DFT results

Measurements on GeTe (Fm-3m) find a density of 6.19 g/cm³ (β, cubic) and a = 6.01 Å (rocksalt). According to PBEsol, cubic GeTe [Fm-3m] has a density of 6.449 g/cm³, a mean distance to the nearest neighbour of 2.954 Å, a lattice constant a of 5.908 Å and a mean distance from the Ge site to its 6 nearest neighbours of 2.954 Å.
In experiments on LiGaSe2 (I-42d), a = 5.861, c = 10.728 Å (powder X-ray diffraction). In experiments on LiGaSe2 (Pna21), the density is 4.24 g/cm³ (single crystal, calculated from X-ray cell). At the PBEsol level, chalcopyrite lithium gallium selenide shows a density of 4.226 g/cm³, a mean distance to the nearest neighbour of 2.441 Å, a lattice constant a of 5.848 Å, a lattice constant c of 10.78 Å and a mean distance from the Li site to its 4 nearest neighbours of 2.526 Å.
At the LDA level, MoTaNbC3 [No. 107] shows a density of 10.71 g/cm³, a mean distance to the nearest neighbour of 2.166 Å, a lattice constant a of 3.093 Å, a lattice constant c of 13.16 Å and a mean distance from the Mo site to its 6 nearest neighbours of 2.191 Å.
In the lab, Sb (Pm-3m) shows a = 3.16 Å (diffraction). In the lab, Sb (R-3m) shows a density of 6.7 g/cm³ (cast). According to PBEsol, simple cubic antimony has a density of 7.091 g/cm³, a mean distance to the nearest neighbour of 3.055 Å, a lattice constant a of 3.055 Å and a mean distance from the Sb site to its 6 nearest neighbours of 3.055 Å.
At the r²SCAN level, Ba3HfTi2O9 [No. 123] shows a density of 6.878 g/cm³, a mean distance to the nearest neighbour of 2.169 Å, a lattice constant a of 4.068 Å, a lattice constant c of 12.11 Å and a mean distance from the Ti site to its 6 nearest neighbours of 2.012 Å.
At the PBEsol level, ordered MgS0.5Se0.5 [No. 156] shows a density of 2.730 g/cm³, a mean distance to the nearest neighbour of 2.485 Å, a lattice constant a of 4.122 Å, a lattice constant c of 13.20 Å and a mean distance from the Mg site to its 4 nearest neighbours of 2.509 Å.
At the PBE level, C2Si3 [No. 44] shows a density of 2.991 g/cm³, a mean distance to the nearest neighbour of 1.944 Å, a lattice constant a of 2.972 Å, a lattice constant b of 3.111 Å, a lattice constant c of 26.00 Å and a mean distance from the C site to its 4 nearest neighbours of 1.850 Å.
According to r²SCAN, CoNi3CuAl5 [P4mm] has a density of 6.054 g/cm³, a mean distance to the nearest neighbour of 2.476 Å, a lattice constant a of 2.881 Å, a lattice constant c of 14.32 Å and a mean distance from the Co site to its 14 nearest neighbours of 2.635 Å.